How well do first-principles methods describe C12H26Br2N2O2 (P-1)?

Volume
- calculated, r2SCAN+rVV10: 8.62 Å³/atom
- experiment: 9.04 Å³/atom (173 K, diffraction)